Simulation summary

## tetragonal S$_{2}$Si (No. 136)
GGA-PBE results
remark: doubtful: it includes the strain energy of another functional's geometry
energy of formation: -0.3 eV per atom
experimental value: S2Si (Ibam): formation enthalpy -250 kJ/mol, or -0.88 eV/atom (298 K, thermochemical tables)

## orthorhombic ClNV (No. 65)
PET-OMat-S (machine-learned potential) results
lowest optical phonon at the zone centre (negative if imaginary): -427.3 cm⁻¹

## CoPtSi2 (Pm), at 12 GPa
PET-OMat-S (machine-learned potential) results
volume: 13 Å³ per atom

## SnPbO3 (Amm2), -3.6% biaxial strain in the (001) plane, other dimensions held
GGA-PBEsol results
mean electron mass: 0.29 electron masses

## Sc2GaAlN4 (Imm2)
GGA-PBEsol results
energy of formation: -1.3 eV per atom

## trigonal As$_{3}$Ga$_{2}$In$_{2}$P (No. 156), +3% biaxial strain in the (10-10) plane
GFN1-xTB (tight binding) results
volume: 26 Å³ per atom

## hexagonal CoGe$_{2}$Mn$_{2}$Zn (No. 187)
PET-OMat-S (machine-learned potential) results
bulk modulus: 98 GPa

## Ag
GGA-PBEsol results
bulk modulus: 119 GPa
experimental value: bulk modulus 104 GPa (300 K)